DFT results

With LDA, we obtain for monoclinic HfNi$_3$Ge$_2$ [C2/m] a μ$_s$ (repulsion due to spin fluctuations) of 0.16.

With HSE06, we obtain for orthorhombic La$_2$TiO$_5$ [Cmcm] a calculated min. direct gap of 4.85 eV, a calculated band gap including spin-orbit coupling of 4.78 eV, a volumetric mass density of 5.32 g cm⁻³ and an E$_{compound}$ − E$_{competing}$ phases of 26 meV atom⁻¹. Measurements on La2TiO5 (Pnma) find a density of 5500 kg/m³, or 5.5 g/cm³.

Calculations on tetragonal Co$_3$B [I$\bar{4}$] with r2SCAN yield a net spin moment of 1.13 μ_B/atom. Experiment gives Co3B (Pnma) a net moment of 0.825 μB/atom (at a low temperature, on a bulk sample).

Calculations on tetragonal La$_4$Mg [I4/m] with PBEsol with the coupling to phonons yield a Sommerfeld constant γ of 34.95 mJ/(mol K²).

With r2SCAN, we obtain for tetragonal BeHgSi$_2$As$_4$ [I$\bar{4}$] a volumetric mass density of 5.49 g cm⁻³, an E$_{compound}$ − E$_{competing}$ phases of 57 meV atom⁻¹ and a crystal binding energy relative to isolated atoms of 3.27 eV atom⁻¹.

With BSE on r²SCAN, we obtain for rhombohedral LaWN$_3$ a linear dichroism in N K-edge XAS of 1.23 Mb and a BSE core-exciton binding energy of the first N K-edge peak of 0.0 eV.

With r²SCAN+rVV10, we obtain for CuAl2Se4 [I-4] a highest magnetic moment on any atom of 0.28 Bohr magnetons, a μ$_{0M}$ of 0.07 T, an absolute value of the spin polarization at E$_F$ of 65 % and a magnetic energy difference ΔE = E$_{other}$ − E$_{FM}$ (lowest-energy other order) of 11 meV per magnetic atom.

With HSE06, we obtain for triclinic Cs$_2$PSe$_5$ [P$\bar{1}$] a HSE06 conduction-band complexity factor of 1.8, a HSE06 conduction-band effective mass in the light-mass direction of 0.56 mₑ, a HSE06 conduction-band effective mass in the heavy-mass direction of 9.11 mₑ, a minimum same-k energy spacing from the lowest conduction band to the next near the conduction band minimum in HSE06 of 0.42 eV, an assured N$_v$*K* for electrons (HSE06) of 1.7 and an assured DOS mass m$_d$* for electrons from HSE06 of 1.57 mₑ.

With r2SCAN, we obtain for hexagonal Ti$_3$PbC$_2$ [P6$_3$/mmc] a net spin moment of 0.00 μ_B/atom.

With r²SCAN, for the best-conducting or the mean polarisation, we obtain for orthorhombic Hf$_2$CuGe$_4$ [Cmcm] (remark: above a zero of ε1 at 0.70 eV that is too damped to count) a lowest plasmon energy (best-conducting or mean polarization) of 18.52 eV.

Calculations on triclinic Ni$_7$PtSi$_8$ (001) [P$\bar{1}$] (no spin) with r2SCAN yield a work function φ of 4.86 eV.

With Boltzmann equation in r²SCAN+rVV10, we obtain for triclinic Re$_2$SeS$_3$ [P$\bar{1}$] a ratio of coherence conductivity κ$_c$ to total lattice thermal conductivity κ$_L$ at room temperature (BTE with the r2SCAN functional) of 0.17 %, an average relative linewidth ⟨Γ/ω⟩ at room temperature from the r2SCAN phonon Boltzmann equation of 0.31 % and an orientation-averaged phonon thermal conductivity at room temperature from r²SCAN Boltzmann transport calculations of 36.08 W/m·K.

With r²SCAN+rVV10, we obtain for rhombohedral In$_3$GaO$_6$ (10$\bar{1}$4) [R3] (remark: may be polar) a surface energy σ of 1.72 J/m2.

With r²SCAN+U, we obtain for monoclinic ZnVO(SeO$_3$)$_2$ [P2$_1$/c] a bulk modulus B$_0$ of 39 GPa.

Calculations on trigonal Tl$_2$Se (0001) [P$\bar{3}$m1] with r²SCAN+rVV10 yield a VBM depth below vacuum of 3.45 eV.

With PBEsol, we obtain for tetragonal VMo$_7$ [P4/mmm] a room-temperature resistivity of 6.1 micro-ohm cm.

Calculations on monoclinic CoMnV$_4$O$_{12}$ [C2] with r²SCAN+U yield a shear elastic modulus of 30 GPa and a Young's modulus of 78 GPa.

Calculations on triclinic SiTeS [P$\bar{1}$] (temperature: 600, bands: hse06, carriers: electrons, doping: 19) with derived from AMSET without the carriers' screening of phonons (r²SCAN's bands fitted to HSE06's, with spin-orbit coupling), and from the phonons' Boltzmann equation (r²SCAN+rVV10) yield a peak n-type ZT at 600 K with the lattice thermal conductivity scaled from 300 K of 0.425.

Calculations on alpha-SnTe with r²SCAN+rVV10, quasi-harmonic to first order yield a r²SCAN mean coefficient of linear thermal expansion (CLTE) between 300 and 1000 K of 9.1 ppm/K, an isochoric temperature derivative of pressure at room temperature from r2SCAN of 0.97 MPa/K, a thermodynamic Grüneisen parameter at room temperature calculated using r²SCAN with van der Waals interactions of 0.761 and a r2SCAN-calculated average linear thermal expansivity at room temperature of 9.1 ppm/K. As measured, SnTe (cubic, Fm-3m) has a linear thermal expansion coefficient of 21 10⁻⁶/K (270 K).

With PBEsol, we obtain for trigonal HgBi$_2$ (0001) [P$\bar{3}$m1] (remark: perhaps lowered by a distortion) a surface energy σ of 0.35 J/m2.

Calculations on tetragonal Ca$_2$MnO$_4$ [I4/mmm] with r2SCAN yield a volumetric mass density of 4.12 g cm⁻³, an E$_{compound}$ − E$_{competing}$ phases of 6 meV atom⁻¹ and a crystal binding energy relative to isolated atoms of 5.48 eV atom⁻¹. In the lab, it shows a density of 4.067 g/cm³ (K2NiF4 type, powder, 298 K, from measured lattice constants, X-ray density).

Calculations on monoclinic K$_2$W$_2$O$_7$ [P2$_1$/c] with r2SCAN yield a shear elastic modulus of 32 GPa and a Young's modulus of 82 GPa.

With r²SCAN+U, with HSE06's ε∞, we obtain for monoclinic FeV$_2$O$_6$ [C2/c] a static ε$_r$ of 9.0.

Calculations on Nd2Mg [Cmcm] with r2SCAN yield a volumetric mass density of 5.44 g cm⁻³, an E$_{compound}$ − E$_{competing}$ phases of 2 meV atom⁻¹ and a N(E$_F$) of 0.98 per eV per atom.

With r²SCAN+rVV10, we obtain for orthorhombic Mg$_3$ZnSe$_4$ [Pmn2$_1$] a net spin moment of 0.00 μ_B/atom.

Calculations on tetragonal Fe$_5$Ga$_2$Si (101) [I4/mmm] with r2SCAN yield a surface energy σ of 1.79 J/m2.

Calculations on Sc3As2Te [I4/mmm] with r2SCAN yield a volumetric mass density of 5.15 g cm⁻³, an E$_{compound}$ − E$_{competing}$ phases of 89 meV atom⁻¹, a crystal binding energy relative to isolated atoms of 4.84 eV atom⁻¹ and a N(E$_F$) of 0.32 per eV per atom.

Calculations on Li2SrAl2Ge2 [R-3m] with r2SCAN yield an atomic volume of 19.6 Å³/atom.

With r2SCAN, we obtain for monoclinic NiCr$_2$S$_4$ [C2/m] an atomic volume of 16.1 Å³/atom.

Calculations on Cu7Ag3 [P4/mmm] with r²SCAN+rVV10 yield an intermediate-to-maximum principal plasma frequency ratio of 1, a solar absorptance α$_s$ (flat surface) of 17 %, a visible light transmittance of a film 10 nm thick of 43 %, a plasmonic figure of merit −ε′/ε″ at 633 nm of 2.23, an optical reflectivity at a wavelength of 633 nm of 82 % and a ΔR between polarizations at 633 nm of 2 points.

With r²SCAN, harmonic, we obtain for hexagonal Zr$_2$GeTe [P6$_3$/mmc] a lowest zone-center optical phonon frequency from r2SCAN (imaginary modes shown as negative) of 83 cm⁻¹, a highest zone-centre mode frequency from r²SCAN, neglecting LO–TO splitting of 259 cm⁻¹, a softest cell-doubling zone-boundary phonon in r2SCAN (imaginary frequencies given as negative) of 45 cm⁻¹, a wavenumber of the largest imaginary mode at the r²SCAN level (written as negative, 0 if absent) of 0 cm⁻¹, a maximum phonon energy ħω_max (r²SCAN) of 259 cm⁻¹ and a ⟨ω$_{ph}$⟩ (r2SCAN) of 161 cm⁻¹.

With r2SCAN, we obtain for orthorhombic Li$_2$SnTeO$_6$ [Pnn2] a volumetric mass density of 5.41 g cm⁻³, an E$_{compound}$ − E$_{competing}$ phases of -10 meV atom⁻¹ and a crystal binding energy relative to isolated atoms of 4.32 eV atom⁻¹.